* tetragonal CsPbI3, +1% biaxial strain parallel to (001): PET-MAD-S 1.6+D3(BJ) (machine-learned potential) atomic volume 48.8 Å³ per atom; vs experiment: unstrained CsPbI3 (Pnma): volume 44.39 Å³/atom (293 K, diffraction)
* cubic YOF in F-43m: DFT-LDA computed minimum direct band gap 5.695 eV; vs experiment: YOF (R-3m): band gap 7.2 eV (powder)
* Ba2Na2CS in P-6m2: r2SCAN meta-GGA computed VBM–CBM gap 0.54 eV
* SnSb2Se2Te2, freestanding sheet, uniaxial strain of +0.8% parallel to the shortest primitive vector: PET-OMAD-S (machine-learned potential) ΔE vs. the undeformed cell 0.206 meV/atom, σ_2D (uniaxial, tensile positive) 0.398 N/m
* FePb2TaO6 in Pmm2: PET-OMat-S (machine-learned potential) atomic volume 13.4 Å³ per atom
* Ga5AlN6 in R3: MACE-MPA-0 (machine-learned potential) atomic volume 11.5 Å³ per atom
* Sn3S2Se4 in C2/m, C2/m order with 56% unlike pairs: PET-OMat-S+D3(BJ) (machine-learned potential) atomic volume 24.8 Å³ per atom
* InAl3P2As2 in R3m, -2.25% (0001) biaxial strain, out-of-plane dimension fixed: DFT (PBE) harmonic average of the effective mass of holes over crystal directions 0.301 m0
* ordered Mg0.4Zn0.6O in R3m: DFT-LDA (remark: doubtful: it includes the strain energy of another functional's geometry) ΔE_f -2.17 eV per atom
* Mg7Li in P-6m2: DFT (PBEsol) ρ_calc 1.671 g/cc, mean nearest-neighbour distance 3.115 angstrom, lattice constant a 6.339 angstrom, cell length c 5.056 angstrom, average Li-site bond length (12 nearest neighbors) 3.138 angstrom
* HfSiO4 in F-43m, -1.5% biaxial strain parallel to (001): DFT (PBE) (remark: without LO-TO splitting) highest Γ-point phonon frequency 1066 1/cm; vs experiment: unstrained HfSiO4 (I41/amd): highest zone-centre phonon 1018 cm⁻¹ (Raman spectroscopy)
* Mg3Zn4O7 in R3m, R3m order with 29% unlike pairs: PBE+D3 ΔE_f -2.01 eV per atom